DFT results

[HSE06] orthorhombic BaSnGeSbAs (space group Pmm2): total magnetic moment per atom = 0.00 Bohr magnetons per atom
[r2SCAN] monoclinic Pt5AsSe3 (space group P2_1): total magnetic moment per atom = 0.00 Bohr magnetons per atom
[r2SCAN+rVV10] monoclinic Ag3PSe4 (space group C2): density ρ = 5.89 g cm⁻³, energy above the lowest-energy combination of other phases = 22 meV atom⁻¹, energy of cohesion = 3.11 eV per atom
[r2SCAN+U, at 0 K, by one route] triclinic NaTaMoO6 (space group P1): spontaneous polarization = 59.4 μC/cm²
[HSE06] monoclinic Li4Sr3Ge2N6 (space group C2/m): average volume per atom = 13.1 Å³/atom; vs measured: volume 12.94 Å³/atom (diffraction)
[HSE06] monoclinic Cs2AgIn3Te6 (space group C2/c): computed energy gap = 1.93 eV
[r2SCAN] CuS (space group F-43m), (110) surface: E_vac − EF = 6.06 eV
[HSE06] monoclinic Te2O5 (space group P2_1/c): computed minimum direct band gap = 3.33 eV, density ρ = 5.43 g cm⁻³, energy above the lowest-energy combination of other phases = 6 meV atom⁻¹; vs measured: Te2O5 (P21): density 5.69 g/cm³
[r2SCAN] orthorhombic Ba2LaAuO4(O2) (space group Pmc2_1): density ρ = 6.83 g cm⁻³, energy above the lowest-energy combination of other phases = 55 meV atom⁻¹, energy of cohesion = 5.06 eV per atom
[r2SCAN] monoclinic BiGaO3 (space group Pc): maximum thickness-extensional electromechanical coupling k_t² = 25.2 %, piezoelectric charge coefficient d33 along the direction of its maximum = 46.7 pC/N, highest longitudinal piezoelectric stress constant = 3.60 C m⁻², maximum effective transverse piezoelectric coefficient e31,f = 3.13 C m⁻², maximum longitudinal piezoelectric voltage coefficient = 125.5 mV m/N, max. harvester FoM e31,f²/ε = 27.3 GPa
[r2SCAN] Ba6Sn2NBr (space group R-3): shear modulus G = 9 GPa, elastic modulus (E) = 23 GPa
[r2SCAN+rVV10] monoclinic CsGaTe2 (space group C2/c): shear modulus G = 9 GPa, elastic modulus (E) = 23 GPa
[r2SCAN] HfTe (space group P-6m2): formation enthalpy = -0.77 eV per atom
[r2SCAN+rVV10] tetragonal LaMnTe4 (space group P4/nmm): largest atomic magnetic moment = 4.22 μB, magnetisation μ0M = 0.00 T, magnitude of the spin polarization at the Fermi level = 0.00 %, magnetic energy difference ΔE = E_other − EFM (lowest-energy other order) = -357.8 meV per magnetic atom
[r2SCAN] rhombohedral V7O12 (space group R-3): formation enthalpy = -2.66 eV per atom
[r2SCANh] monoclinic AlRe3O12 (space group C2/c): computed energy gap = 5.38 eV
[r2SCAN+rVV10] rhombohedral InAs (space group R3m): average volume per atom = 28.1 Å³/atom; vs measured: InAs (F-43m): volume 27.79 Å³/atom (diffraction)
[HSE06] tetragonal NbPO2N2 (space group I4_1md): average volume per atom = 10.2 Å³/atom
[r2SCAN] V5C2 (space group C2/c): r2SCAN plasma frequency = 2.12 eV, ρ(300 K) for 8 nm × 8 nm wire from r2SCAN = 67.7 μΩ·cm, phonon-limited resistivity at 77 K from the Ziman formula (r2SCAN) = 6.89 μΩ·cm, Drude relaxation time at 300 K (r2SCAN) = 14.6 fs, phonon-limited (1/ρ)(dρ/dT) at T = 300 K = 0.411 % per K, resistivity ratio of the least conductive to the most conductive direction at the r2SCAN level = 2.68
[HSE06 with spin-orbit coupling] TlBi3Te2I6 (space group P-1): Eg,dir − Eg (HSE06+SOC) = 0.12 eV, HSE06 band gap reduction due to spin-orbit coupling = 1.04 eV
[r2SCAN] spinel MgRh2O4, temperature: 300: κph ∥ c (300 K, BTE, r2SCAN) = 55.81 W/m·K
[HSE06] monoclinic MgTi2O5 (space group C2/c): computed energy gap = 4.35 eV; vs measured: MgTi2O5 (pseudobrookite, Cmcm): band gap 3.4 eV
[HSE06] triclinic LiCuAsP3 (space group P-1): computed energy gap = 0.93 eV
[AMSET without the carriers' screening of phonons (r2SCAN's bands fitted to HSE06's, with spin-orbit coupling)] orthorhombic CuSbTe2 (space group Pnma), temperature: 300, bands: hse06, carriers: holes, doping: 19: p-type Seebeck coefficient S (10¹⁹ cm⁻³, 300 K, AMSET) = 392 μV/K, maximum p-type power factor at 300 K from AMSET = 14.5 μW/(cm K²), peak thermoelectric power factor (PF) for holes along the most favorable axis calculated with AMSET at 300 K = 29.3 μW/(cm K²), thermoelectric power factor (PF) anisotropy ratio, best/worst axis, with hole doping optimized for the best axis (AMSET, T = 300 K) = 8.5, peak p-type ZT at 300 K with an assumed lattice thermal conductivity = 0.36
[strained cells' levels (r2SCAN, without spin-orbit coupling)] CuNbW2Te6 (space group Cmc21), temperature: 600, bands: hse06, carriers: holes, doping: 19: valence-band deformation potential = 2.7 eV
[r2SCAN+rVV10] orthorhombic Li4Tl(CN2)2(NH2) (space group Cmm2): density ρ = 3.26 g cm⁻³, energy above the lowest-energy combination of other phases = 71 meV atom⁻¹, energy of cohesion = 4.33 eV per atom
[HSE06] orthorhombic BiScGeTe4 (space group Pnma): computed energy gap = 0.78 eV
[r2SCAN+U] trigonal Cu2AlRhO4 (space group P-3m1): total magnetic moment per atom = 0.00 Bohr magnetons per atom
[r2SCAN with the gap of HSE06, with independent particles] Ca4Bi2O (space group I4/mmm): k_film(365 nm) = 1.75, thin-film refractive index (n) at λ = 365 nm = 3.51
[HSE06] GaAl2As3 (space group Cmc21): computed energy gap = 2.02 eV
[PBEsol] ThPt4Si (space group P6/mmm): formation enthalpy = -0.89 eV per atom
[HSE06] rhombohedral Li3Zr4Pt4In3Sn (space group R3m): computed minimum direct band gap = 1.45 eV